Compound & Symmetry & System & lab value & Functional & Remark & Result \\
\hline
Li₂CaPbCl₆ & R3 & uniaxially strained by +3% along [0001], zero transverse strain & - & hybrid DFT (HSE06) & - & calculated minimum vertical band gap 5.428 eV; strain energy 2.042 meV atom⁻¹; longitudinal stress in uniaxial tension (+) or compression (−) 0.676 GPa \\
TlRbLi₂TeSe & Pm & ε_biax = +3% in the (001) plane & - & HSEsol & - & calculated minimum vertical band gap 2.142 eV \\
GaAl₄As₂Sb₃ & I4̄m2 & ε_biax = -0.5% in the (001) plane & - & r2SCAN+D4 & - & calculated minimum vertical band gap 1.228 eV \\
Zn₃SSe₂ & P3m1 & - & - & TPSS & - & calculated minimum vertical band gap 1.611 eV \\
lithium cyanamide & I4/mmm & - & - & DFT (r2SCAN) & - & calculated minimum vertical band gap 4.076 eV \\
Au2ZnSiSe4 & Pmn21 & -2% uniaxial strain along [001] & - & PBEsol+D3(BJ) & - & calculated minimum vertical band gap 0.917 eV \\
Ga₂Al₂P₃Sb & Cm & - & - & hybrid DFT (HSE06) & - & calculated minimum vertical band gap 1.473 eV; G_VRH 47.33 GPa; aggregate Young's modulus Y (VRH) 118.2 GPa; Poisson's ratio (Hill) 0.248; HV (empirical estimate) 7.146 GPa; polycrystalline longitudinal elastic wave velocity vl 6.112 km s⁻¹ \\
Ba₂GaTaO₆ & I4/mmm & using the Sr₂GaTaO₆ cell parameters & - & WC & - & calculated minimum vertical band gap 3.986 eV \\
Cu₄P₃S₄ & P1̄ & using the Cu₄P₃Se₄ cell parameters & - & hybrid DFT (HSE06) & - & calculated minimum vertical band gap 2.271 eV \\
CdAlPS & R3m & - & - & DFT (r2SCAN) & - & calculated minimum vertical band gap 2.348 eV \\
Sn5S2Se2Te & R3m & +0.8% biaxial strain in the (10-10) plane & - & WC & - & calculated minimum vertical band gap 0.219 eV \\
C₁₁H₇N & P2₁ & ε_biax = +1.5% in the (001) plane & - & SCC-DFTB+LJ (tight binding) & - & calculated minimum vertical band gap 3.163 eV \\
Ba₂HfZrF₁₂ & C222 & - & - & hybrid DFT (HSE06) & - & calculated minimum vertical band gap 8.864 eV \\
C4H5NO4S & P-1 & +2% biaxial strain in the (100) plane, other dimensions held & - & GW (G₀W₀@r2SCAN) & - & calculated minimum vertical band gap 6.807 eV \\
krypton & Fm3̄m & - & Kr (solid, Fm-3m): band gap = 11.7 eV (from Wannier series limit, n=2 and 3 lines, optical exciton series) & r2SCAN+rVV10 & - & calculated minimum vertical band gap 7.973 eV \\
In₃Al₃P₂As₄ & P3m1 & ε_biax = -1.5% in the (0001) plane & - & DFT (r2SCAN) & - & calculated minimum vertical band gap 1.043 eV \\
GaBP₂ & P3m1 & (112̄0) biaxial strain, ε∥ = +1.6%, ε⊥ = 0 & - & M08-HX & - & calculated minimum vertical band gap 3.579 eV \\
GaAlO₃ & Pnma & using the ScAlO₃ cell parameters & GaAlO3 (alloy, R-3c): band gap = 6.45 eV (film, XPS energy-loss onset) & hybrid DFT (HSE06) & - & calculated minimum vertical band gap 3.892 eV; median optical excitation energy 11.77 eV \\
chalcopyrite zinc silicon arsenide & I4̄2d & - & smallest direct gap = 2.13 eV (chalcopyrite, 300 K, A transition, pseudodirect material) & PBEsol+D3(BJ) & - & calculated minimum vertical band gap 1.194 eV \\
Pb3CdSe4 & Amm2 & at 2 GPa & - & hybrid DFT (HSE06) & - & calculated minimum vertical band gap 1.105 eV; median optical excitation energy 3.294 eV \\
Mg4SnSe5 & R-3m & +1.12% shear strain between [0001] and [11-20] & - & r2SCAN+D3(BJ) & - & calculated minimum vertical band gap 1.885 eV \\
YbSrTi₂O₆ & I4̄2m & P = 4 GPa & - & PBEsol+SOC & 4f levels left out & calculated minimum vertical band gap 2.341 eV \\
ScGa₃Al₃N₇ & Cm & - & - & mBEEF & - & calculated minimum vertical band gap 3.352 eV \\
21H-silicon carbide & - & ε_biax = +3% in the (0001) plane & unstrained SiC (3C, F-43m): smallest direct gap = 6.0 eV (298 K) & DD-RSH-CAM & - & calculated minimum vertical band gap 3.881 eV \\
K2SrPbSi2O7 & P3 & - & - & hybrid DFT (HSE06) & - & calculated minimum vertical band gap 4.778 eV; median optical excitation energy 10.90 eV \\
Cd2Ge2PAs3 & C2 & - & - & hybrid DFT (HSE06) & - & calculated minimum vertical band gap 0.752 eV \\
C₂As₄O₄Se₃ & C2/c & - & - & HSE06+D3 & - & calculated minimum vertical band gap 1.572 eV \\
GaSeBr₇ & Pc & -1% uniaxial deformation along [100] & - & GW (G₀W₀@PBEsol) & - & calculated minimum vertical band gap 3.802 eV \\
cubic silver tantalate & - & - & - & DD-r2SCANH & - & calculated minimum vertical band gap 3.863 eV \\
Ca₃Ga₃Si₂SbO₁₄ & P321 & - & - & mBEEF & - & calculated minimum vertical band gap 4.567 eV \\
ScGe₂SbTe₅ & P3m1 & ε_biax = +2% in the (0001) plane & - & evGW0@PBEsol & - & calculated minimum vertical band gap 0.664 eV \\
CsGeBiCl6 & P312 & - & - & HISS & - & calculated minimum vertical band gap 4.452 eV; elastic stiffness c11 6.00 GPa; elastic stiffness c12 33.40 GPa; elastic stiffness c13 9.14 GPa; elastic stiffness c33 13.28 GPa; elastic stiffness c44 5.27 GPa \\